Calculated properties

mBJ run on cubic NaBaTiNbO₆ (F-43m, No. 216) (remark: doubtful) finished: hole conductivity effective mass (directional harmonic mean) = 1.955 m0
SCAN run on Bi₂S₃, 2D sheet, ε_biax = -1% in plane finished: electron band mass = 0.30 m0
HSE06@PBE run on tetragonal CaMgF₄ (P4/mmm, No. 123) finished: calculated minimum direct energy gap = 8.395 eV
MACE-MPA-0 (machine-learned potential) run on InN, +2% biaxial strain parallel to (0001) finished: elastic strain energy = 8.656 meV/atom, mean in-plane stress (negative in compression) = 4.167 GPa
PBE run on orthorhombic Er₄Dy₇Mn₄Pb₉ (Cmmm, No. 65) finished: a = 14.11 angstrom, b lattice parameter = 21.14 angstrom, lattice parameter c = 4.136 angstrom
HSEsol run on ottemannite Sn₂S₃, +2% biaxial strain parallel to (010) finished: calculated electronic band gap = 1.22 eV; vs measured: unstrained Sn2S3 (Pnma): band gap = 1.14 eV (powder, optical measurement)
GFN1-xTB (tight binding) run on WTiS2Se2 (P3m1) (remark: doubtful: it relaxed to a cell whose proportions differ from the given one's by over 8%) finished: DOS near EF (about ±0.2 eV) = 0.294 states/eV per atom
PBE run on Mn₂AlB₂ MAB phase (Cmmm, No. 65), -0.8% strain applied along the [100] axis finished: average volume per atom = 9.0 Å³/atom; vs measured: unstrained Mn2AlB2 (Cmmm): volume = 9.35 Å³/atom (diffraction)
PBE run on orthorhombic GaAlAsSb (Pmm2, No. 25) finished: average volume per atom = 26.8 Å³/atom
PBEsol run on orthorhombic ZrTi₇Si₈ (Pmmm, No. 47), -1% strain applied along the [100] axis finished: average volume per atom = 14.5 Å³/atom
HSE06@PBE run on tetragonal HfWO₅ (I4mm, No. 107), at 4 GPa finished: calculated minimum direct energy gap = 3.369 eV
LDA run on SnSe, sheet, +1.5% biaxial strain in its plane finished: electron affinity (EA) = 3.83 eV
PBE run on orthorhombic Ba₂Ti₂O₅S (Pmm2, No. 25) finished: E_f = -2.71 eV atom⁻¹
PET-OMat-S (machine-learned potential) run on trigonal WSiC₂ (P3m1, No. 156) finished: bulk elastic modulus = 225 GPa
PBEsol run on orthorhombic Ba₂SiO₄ (Pnma, No. 62), at 6 GPa finished: a = 7.361 angstrom, b lattice parameter = 5.611 angstrom, lattice parameter c = 9.917 angstrom, mass density = 5.947 g cm⁻³, avg. NN distance rNN = 1.910 angstrom; vs measured: Ba2SiO4 (Pnma): a = 7.507, b = 5.811, c = 10.22 Å (powder XRD, on the paper's own axes); Ba2SiO4 (Pnma) at ambient pressure: density = 5.4 g/cm³
PBEsol run on NbW₂S₆, 2D sheet, ε_biax = -1% in plane finished: WF = 5.77 eV